GGA-PBE run on monoclinic Ir2PtNiSi4 (space group Pm), -1.2% strain applied along the [100] axis finished: a = 5.354 Å, b lattice parameter = 3.516 Å, c-axis length = 6.021 Å, ρ = 11.00 g/cm³, average nearest-neighbor distance = 2.393 Å, minimum first-shell coordination distance d_min of Si = 2.362 Å
GGA-PBE run on trigonal GaAlN2 (space group P3m1), -1.5% isotropic strain within the (0001) plane finished: a = 3.125 Å, c-axis length = 5.183 Å, ρ = 4.724 g/cm³, average nearest-neighbor distance = 1.911 Å, minimum first-shell coordination distance d_min of Al = 1.902 Å, distance from Al to its farthest first-shell neighbor = 1.904 Å
PBE+D3(BJ) run on AgInCl4 (space group C2/m), -1.5% biaxial strain in the (100) plane finished: a = 11.96 Å, b lattice parameter = 3.762 Å, c-axis length = 6.712 Å, ρ = 4.097 g/cm³, average nearest-neighbor distance = 2.556 Å, minimum first-shell coordination distance d_min of In = 2.473 Å
GGA-PBEsol run on monoclinic Nb2VRe (space group P2/m) finished: a = 2.755 Å, b lattice parameter = 4.424 Å, c-axis length = 5.178 Å, ρ = 11.32 g/cm³, average nearest-neighbor distance = 2.695 Å, angle β between the conventional lattice vectors a and c = 100.6 °
r²SCAN run on CdZn3SeTe3 (space group P3m1), at 3 GPa finished: a = 4.223 Å, c-axis length = 14.06 Å, ρ = 5.890 g/cm³, average nearest-neighbor distance = 2.577 Å
GGA-PBEsol run on zinc-blende mercury selenide (space group F-43m) finished: a = 6.131 Å, ρ = 8.058 g/cm³, average nearest-neighbor distance = 2.655 Å, minimum first-shell coordination distance d_min of Hg = 2.655 Å, distance from Hg to its farthest first-shell neighbor = 2.655 Å; vs experiment: a = 6.086 Å, density = 8.25 g/cm³ (300 K)
GGA-PBEsol run on monoclinic FePdAs2Se2 (space group P21), pressurized to 10 GPa finished: a = 5.726 Å, b lattice parameter = 5.724 Å, c-axis length = 5.744 Å, ρ = 8.291 g/cm³, average nearest-neighbor distance = 2.308 Å, minimum first-shell coordination distance d_min of Fe = 2.256 Å
GGA-PBEsol run on cubic CdZn3S4 (space group P-43m) finished: a = 5.479 Å, ρ = 4.410 g/cm³, average nearest-neighbor distance = 2.355 Å
GGA-PBEsol run on hexagonal ScTaMn4 (space group P-6m2), +1.6% isotropic strain within the (0001) plane finished: a = 4.848 Å, c-axis length = 7.745 Å, ρ = 9.387 g/cm³, average nearest-neighbor distance = 2.500 Å, minimum first-shell coordination distance d_min of Sc = 2.781 Å, distance from Sc to its farthest first-shell neighbor = 2.961 Å
GGA-PBEsol run on tetragonal La3FeAl2O9 (space group P4/mmm), -3% isotropic strain within the (001) plane finished: a = 3.659 Å, c-axis length = 11.65 Å, ρ = 7.138 g/cm³, average nearest-neighbor distance = 2.000 Å, minimum first-shell coordination distance d_min of La = 2.588 Å, distance from La to its farthest first-shell neighbor = 2.676 Å
rev-vdW-DF2 run on trigonal WSnTe4 (space group P3m1), pressurized to 1.5 GPa finished: a = 3.689 Å, c-axis length = 13.90 Å, ρ = 8.241 g/cm³, average nearest-neighbor distance = 2.880 Å, minimum first-shell coordination distance d_min of Sn = 2.994 Å, distance from Sn to its farthest first-shell neighbor = 3.002 Å
PBE+D3(BJ) run on rhombohedral InGaSe2 (space group R3m) finished: a = 3.894 Å, c-axis length = 24.34 Å, ρ = 5.338 g/cm³, average nearest-neighbor distance = 2.570 Å
GGA-PBE run on monoclinic Cu3In2AlO6 (space group C2/m), +1.5% strain applied along the [001] axis finished: a = 14.88 Å, b lattice parameter = 3.170 Å, c-axis length = 6.917 Å, ρ = 5.830 g/cm³, average nearest-neighbor distance = 1.926 Å, minimum first-shell coordination distance d_min of In = 2.184 Å
r2SCAN+D3(BJ) run on Sn5MgO6 (space group P4mm), at 4 GPa finished: a = 3.784 Å, c-axis length = 13.12 Å, ρ = 6.311 g/cm³, average nearest-neighbor distance = 2.137 Å, minimum first-shell coordination distance d_min of Mg = 1.945 Å, distance from Mg to its farthest first-shell neighbor = 1.945 Å
GGA-PBE run on orthorhombic Mg2ScV (space group Pmmm), spins antiparallel between neighbouring (100) planes finished: a = 4.600 Å, b lattice parameter = 3.615 Å, c-axis length = 4.966 Å, ρ = 2.906 g/cm³, average nearest-neighbor distance = 2.925 Å
r²SCAN run on rhombohedral Li6SbBi (space group R-3m), +0.5% isotropic strain within the (0001) plane finished: a = 4.696 Å, c-axis length = 22.88 Å, ρ = 4.245 g/cm³, average nearest-neighbor distance = 2.840 Å, (0001) out-of-plane strain = 0.012 %
GGA-PBEsol run on rhombohedral Sr2BiTaO6 (space group R-3), +3% isotropic strain within the (0001) plane finished: a = 6.173 Å, c-axis length = 13.87 Å, ρ = 7.196 g/cm³, average nearest-neighbor distance = 2.157 Å, minimum first-shell coordination distance d_min of Ta = 2.011 Å, distance from Ta to its farthest first-shell neighbor = 2.011 Å
GGA-PBE run on rhombohedral GeSi5N8 (space group R-3m) finished: a = 5.561 Å, c-axis length = 13.69 Å, ρ = 4.418 g/cm³, average nearest-neighbor distance = 1.828 Å
GGA-PBE run on Sr4V3O10 (space group I4/mmm) finished: a = 3.850 Å, c-axis length = 28.23 Å, ρ = 5.264 g/cm³, average nearest-neighbor distance = 2.098 Å, minimum first-shell coordination distance d_min of O = 1.925 Å, distance from O to its farthest first-shell neighbor = 1.982 Å
r²SCAN run on monoclinic HfWO4 (space group Pc) finished: a = 5.022 Å, b lattice parameter = 5.043 Å, c-axis length = 5.290 Å, ρ = 10.80 g/cm³, average nearest-neighbor distance = 2.047 Å, angle β between the conventional lattice vectors a and c = 102.0 °
LDA run on trigonal ScInAl2As4 (space group P3m1), +0.75% isotropic strain within the (0001) plane finished: a = 4.133 Å, c-axis length = 27.11 Å, ρ = 4.252 g/cm³, average nearest-neighbor distance = 2.505 Å, minimum first-shell coordination distance d_min of As = 2.436 Å, distance from As to its farthest first-shell neighbor = 2.631 Å
GGA-PBEsol run on hexagonal NdFeNi4 (space group P-6m2), -1.2% strain applied along the [0001] axis finished: a = 4.913 Å, c-axis length = 3.849 Å, ρ = 8.973 g/cm³, average nearest-neighbor distance = 2.465 Å, minimum first-shell coordination distance d_min of Fe = 2.392 Å, distance from Fe to its farthest first-shell neighbor = 2.392 Å
GGA-PBE run on rhombohedral In3Al4P4As3 (space group R3m) finished: a = 4.088 Å, c-axis length = 70.49 Å, ρ = 3.911 g/cm³, average nearest-neighbor distance = 2.473 Å
rev-vdW-DF2 run on SnGeSeTe, free-standing 2D crystal, uniaxially strained by +3% along a shortest lattice vector finished: a = 4.323 Å, b lattice parameter = 4.477 Å, average nearest-neighbor distance = 2.731 Å, thickness t measured between outermost atomic centres = 8.666 Å, minimum first-shell coordination distance d_min of Ge = 2.541 Å, distance from Ge to its farthest first-shell neighbor = 2.863 Å
r²SCAN run on melilite-type Sr2MgGe2O7 finished: a = 8.181 Å, c-axis length = 5.325 Å, ρ = 4.256 g/cm³, average nearest-neighbor distance = 1.903 Å
GGA-PBEsol run on ilmenite sodium niobate finished: a = 5.332 Å, c-axis length = 15.63 Å, ρ = 4.244 g/cm³, average nearest-neighbor distance = 1.987 Å; vs experiment: a = 5.343, c = 15.649 Å (time-of-flight powder neutron diffraction); NaNbO3 (lueshite, Pbcm): density = 4.44 g/cm³
GGA-PBE run on rhombohedral InGaZnO4 (IGZO) (space group R3m), +0.75% isotropic strain within the (0001) plane finished: a = 3.381 Å, c-axis length = 25.92 Å, ρ = 6.092 g/cm³, average nearest-neighbor distance = 2.012 Å, minimum first-shell coordination distance d_min of In = 2.222 Å, distance from In to its farthest first-shell neighbor = 2.228 Å; vs experiment: InGaZnO4 (R-3m): density = 6.1 g/cm³ (single crystal, epitaxial film, X-ray reflectivity)
GGA-PBEsol run on 6H-zinc sulphide, +0.8% isotropic strain within the (0001) plane finished: a = 3.818 Å, c-axis length = 18.49 Å, ρ = 4.160 g/cm³, average nearest-neighbor distance = 2.325 Å, minimum first-shell coordination distance d_min of Zn = 2.323 Å, distance from Zn to its farthest first-shell neighbor = 2.332 Å; vs experiment: unstrained ZnS (6H, P63mc): a = 3.82, c = 18.71 Å, density = 4.099 g/cm³
GGA-PBEsol run on RbLuF4 (space group R-3m) (remark: doubtful) finished: a = 3.893 Å, average nearest-neighbor distance = 2.257 Å
GGA-PBE run on half-Heusler TiNiSi finished: a = 5.575 Å, ρ = 5.162 g/cm³, average nearest-neighbor distance = 2.414 Å, minimum first-shell coordination distance d_min of Ni = 2.414 Å, distance from Ni to its farthest first-shell neighbor = 2.414 Å
GGA-PBEsol run on trigonal HgZnS2 (space group P3m1), -1% isotropic strain within the (11-20) plane finished: a = 3.930 Å, c-axis length = 6.513 Å, ρ = 6.228 g/cm³, average nearest-neighbor distance = 2.368 Å, minimum first-shell coordination distance d_min of Zn = 2.303 Å, distance from Zn to its farthest first-shell neighbor = 2.381 Å
r²SCAN run on trigonal ScAlN2 (space group P3m1), -0.75% strain applied along the [0001] axis finished: a = 3.331 Å, c-axis length = 5.128 Å, ρ = 3.369 g/cm³, average nearest-neighbor distance = 1.937 Å, minimum first-shell coordination distance d_min of Al = 1.873 Å, distance from Al to its farthest first-shell neighbor = 1.982 Å